Calculated properties

Task: estimate the DFT-LDA result for ZrSi2Ge (space group I4/mmm).
Answer: cell volume per atom 16.1 A^3/atom

Task: estimate the r²SCAN result for BaNbNiAs2 (space group I-4m2).
Answer: cell volume per atom 22.2 A^3/atom

Experimentally, unstrained KAsF6 (R-3) has a volume of 14.17 Å³/atom (291 K, diffraction).
Q: What does PET-OMat-S (machine-learned potential) give for potassium hexafluoroarsenate(V) (KAsF6) (space group R-3) (under uniaxial strain of -1.5% in the [0001] direction)?
A: The cell volume per atom is 15.2 A^3/atom.

Task: estimate the AM05 result for Ba3SnS4 (space group Pmm2) (P = 6 GPa).
Answer: cell volume per atom 26.3 A^3/atom

Q: What does GGA-PBEsol give for TiCr2Mn (space group F-43m)?
A: The cell volume per atom is 11.8 A^3/atom.

Q: What does DFT-LDA give for CuPb2As3 (space group Cc) ((010)-plane biaxial strain: +1.5%)?
A: The cell volume per atom is 27.3 A^3/atom.

Task: estimate the SevenNet-l3i5 (machine-learned potential) result for Ca3SeC3 (space group P-6m2).
Answer: cell volume per atom 19.2 A^3/atom

Task: estimate the GGA-PBEsol result for Mg3RhGa2 (space group Immm) (under uniaxial strain of -2% in the [100] direction).
Answer: cell volume per atom 17.7 A^3/atom

Q: What does HSE give for Ba2Sb2O7 (space group Imma)?
A: The cell volume per atom is 14.7 A^3/atom.

Task: estimate the GGA-PBEsol result for ilmenite cadmium metastannate.
Answer: cell volume per atom 13.0 A^3/atom

Q: What does PBEsol+D3(BJ) give for InSiO3 (space group P-31m)?
A: The cell volume per atom is 13.3 A^3/atom.

Task: estimate the r2SCAN-L result for InGa2NSb2 (space group Cm).
Answer: cell volume per atom 23.6 A^3/atom

Task: estimate the PET-OMAD-S (machine-learned potential) result for CaBiSe3 (space group C2/m).
Answer: cell volume per atom 30.0 A^3/atom

Q: What does PET-OMAD-S (machine-learned potential) give for InBNP (space group Pmc21)?
A: The cell volume per atom is 13.6 A^3/atom.

Q: What does OFR2 give for chromium diarsenide (CrAs2) (space group C2/m) (under uniaxial strain of +3% in the [001] direction)?
A: The cell volume per atom is 15.2 A^3/atom.

Task: estimate the GGA-PBEsol result for CdGaAsS (space group R3m).
Answer: cell volume per atom 23.6 A^3/atom

Q: What does r²SCAN give for TaTiSi4 (space group Cm)?
A: The cell volume per atom is 15.8 A^3/atom.

Q: What does MS2 give for Zr3Cd (space group Pm-3m)?
A: The cell volume per atom is 21.7 A^3/atom.

Task: estimate the PET-OMat-S (machine-learned potential) result for CsYO2 (space group P63/mmc).
Answer: cell volume per atom 18.8 A^3/atom

Q: What does HSE give for GaBiS4 (space group Cmmm)?
A: The cell volume per atom is 22.9 A^3/atom.

Task: estimate the PET-OMat-S (machine-learned potential) result for HfPd2Cu (space group I4/mmm).
Answer: cell volume per atom 15.5 A^3/atom

Task: estimate the r2SCAN+D3(BJ) result for BaTa2As2O11 (space group R-3m).
Answer: cell volume per atom 15.4 A^3/atom

Task: estimate the HISS result for MgCaAuAg (space group F-43m).
Answer: cell volume per atom 21.7 A^3/atom

Task: estimate the DFT-LDA result for NiPd2In3 (space group P-3m1).
Answer: cell volume per atom 16.0 A^3/atom

Q: What does HSE give for La2Fe2Al2C (space group C2/m)?
A: The cell volume per atom is 19.0 A^3/atom.

Experiment gives Sr2PbO4 (Pbam) a volume of 15.47 Å³/atom (diffraction).
Q: What does r²SCAN give for Sr2PbO4 (space group I4/mmm)?
A: The cell volume per atom is 16.3 A^3/atom.

Task: estimate the optB88-vdW result for CGe7 (space group Pmm2).
Answer: cell volume per atom 21.1 A^3/atom

Q: What does PET-MAD-S 1.6 (machine-learned potential) give for Cu2SnSSe2 (space group Cmc21)?
A: The cell volume per atom is 22.2 A^3/atom.

Task: estimate the mBEEF result for YV2Al4 (space group I4/mmm).
Answer: cell volume per atom 16.7 A^3/atom

Q: What does PET-MAD-S 1.6 (machine-learned potential) give for InGa2Sb3 (space group Cmc21)?
A: The cell volume per atom is 30.9 A^3/atom.

Task: estimate the MACE-MPA-0+D3(BJ) (machine-learned potential) result for Ba3SiO (space group Imma) (P = 6 GPa).
Answer: cell volume per atom 27.2 A^3/atom

When unstrained LaInO3 (Pnma) is measured, the volume is 13.97 Å³/atom (295 K, diffraction).
Q: What does HSE give for lanthanum indium oxide (LaInO3) (space group P63/mmc) ((0001)-plane biaxial strain: -1.2%)?
A: The cell volume per atom is 15.5 A^3/atom.